Task: estimate the RPBE result for simple cubic bismuth [Pm-3m].
Answer: density of states within about 0.2 eV of the Fermi energy 0.605 states/eV per atom

Q: What does MACE-MPA-0 (machine-learned potential) give for Ta3AlC2 MAX phase (+1.2% isotropic strain within the (0001) plane)?
A: The E_strain is 5.370 meV/atom and the direction-averaged in-plane stress σip (positive for tension) is 5.366 GPa.

Task: estimate the PBE result for CsCl-type MgAu.
Answer: ΔEf -0.6 eV atom⁻¹

Q: What does SevenNet-0 (machine-learned potential) give for Cr1 Fe8 W3 [P3m1]?
A: The volume is 12 Å^3/atom.

Task: estimate the LDA result for PtSi (platinum silicide) [P63/mmc] (at p = 12 GPa).
Answer: volume 15 Å^3/atom
As measured, PtSi (Pnma) at ambient pressure has a volume of 14.95 Å³/atom (diffraction).

Task: estimate the PET-OMAD-S (machine-learned potential) result for Si3 Sn1 [P3].
Answer: volume 23 Å^3/atom

Task: estimate the SCAN result for Ag1 Te2 V1 [R-3m] (remark: not the ground state).
Answer: density of states within about 0.2 eV of the Fermi energy 0.686 states/eV per atom, average Fermi velocity 2.155 10⁵ m/s, spin polarization near the Fermi level 85.61 % and maximum atom-resolved spin moment 2.285 μ_B

Task: estimate the PET-OMat-S (machine-learned potential) result for Cl1 N1 Pt2 [P-4m2].
Answer: K0 121 GPa

Task: estimate the LDA result for Br1 N1 Re1 [P-6m2].
Answer: volume 14 Å^3/atom

Q: What does PBE give for Ge1 Ni3 Pd1 Si1 [Pmma]?
A: The density of states within about 0.4 eV of the Fermi energy is 0.579 states/eV per atom.

Task: estimate the PBEsol result for C4 Nb1 Ta2 V1 [Pmm2] (-2.25% axial strain along [100] at fixed cross-section) (remark: doubtful: the average over energy may be far from the value at the Fermi level itself, and can even change the other way).
Answer: density of states within about 0.2 eV of the Fermi energy 0.393 states/eV per atom

Task: estimate the PBE result for Cu1 Nb1 O2 S1 [Cc] (remark: doubtful: the gap is so narrow that the bands may be inverted).
Answer: electron effective mass 0.85 m0

Q: What does HSE03 give for a sheet of Ge2PBr (+2% biaxial strain in its plane)?
A: The EA is 4.3 eV.

Task: estimate the PBE result for CsCuO2 [Cmcm] (+1.5% biaxial strain in the (001) plane) (remark: doubtful).
Answer: directional harmonic mean hole mass ⟨1/mh*⟩⁻¹ 2.314 m0

Q: What does RPBE give for Pb4 S1 Se2 Te1 [C2/m]?
A: The calculated minimum direct band gap is 0.537 eV.

Task: estimate the PBEsol result for Cd1 Ti1 [Pm-3m].
Answer: ΔEf 0.0 eV atom⁻¹

Task: estimate the vdW-DF result for MnPS3 (manganese phosphorus trisulfide) [C2/m] (-0.5% isotropic strain within the (001) plane).
Answer: calculated minimum direct band gap 1.185 eV
In the lab, unstrained MnPS3 (monoclinic, C2/m) shows a band gap of 3.0 eV.

Q: What does HSE06@PBE give for Bi1 K1 O6 Ta1 Y1 [P4mm]?
A: The calculated minimum direct band gap is 3.555 eV.

Task: estimate the PBE+D3(BJ) result for Bi1 S3 Sb1 [C2] (remark: doubtful: it relaxed to a cell whose proportions differ from the given one's by over 8%).
Answer: volume 24 Å^3/atom

Task: estimate the PBE result for Hg2 Se1 Te1 [R3m].
Answer: volume 34 Å^3/atom

Task: estimate the PBE result for Ba1 Mg1 O1 Te1 [R3m].
Answer: ΔEf -1.5 eV atom⁻¹

Task: estimate the PBEsol result for Al1 Ga2 Gd1 O6 [R3] (+1.5% strain applied along the [0001] axis).
Answer: length of lattice vector a 5.127 Å, lattice parameter c 13.75 Å, crystallographic density Dx 6.678 g/cm3, mean NN distance 1.948 Å, minimum distance from Gd to its nearest neighbors 2.204 Å and distance from gadolinium to the furthest atom in its first coordination sphere 2.470 Å

Task: estimate the PBE result for Hf3 Se8 Zr1 [P-4m2] (remark: without LO-TO splitting).
Answer: highest Γ-point phonon frequency 228 cm-1

Task: estimate the PBEsol result for TiO2(B) [C2/m].
Answer: minimum distance from Ti to its nearest neighbors 1.766 Å and distance from titanium to the furthest atom in its first coordination sphere 2.120 Å

Task: estimate the PET-MAD-S 1.6 (machine-learned potential) result for As1 Ga5 Sb4 [I-4m2].
Answer: minimum optical phonon frequency ω_min at the Γ point (imaginary modes negative) 49.78 cm-1

Q: What does HSE06@PBE give for Cd2SSe [P-4m2]?
A: The calculated bandgap energy is 1.5 eV.

Task: estimate the PBE+U result for SrNiInF7 [C2/c].
Answer: magnetic moment per atom 0.2 μB/atom

Q: What does PBEsol give for wolframite-type nickel tungstate (remark: not the ground state)?
A: The maximum atom-resolved spin moment is 1.499 μ_B.
Experimentally, it has an ordered moment of 2.25 μB (for Ni, by neutron diffraction, on a single crystal).

Q: What does PBEsol give for rock-salt strontium selenide (+3% isotropic strain within the (001) plane)?
A: The εs is 13.
When unstrained SrSe (Fm-3m) is measured, the static permittivity is 8.5.

Q: What does LDA give for a 2D sheet of Bi2 Te4 Zn1 (biaxially strained in plane by +1.2%)?
A: The directional harmonic mean hole mass ⟨1/mh*⟩⁻¹ is 0.364 m0, the E_strain is 2.066 meV/atom and the average in-plane stress (tensile positive) is 1.206 N/m.

Q: What does PBE give for Pb2MgF6 [P-3m1]?
A: The electron effective mass is 0.76 m0.

Q: What does PBEsol give for C4 Ge1 Si5 [Cm] (+1% axial strain along [100] at fixed cross-section)?
A: The mean NN distance is 1.948 Å, the minimum distance from Si to its nearest neighbors is 1.893 Å and the distance from silicon to the furthest atom in its first coordination sphere is 1.980 Å.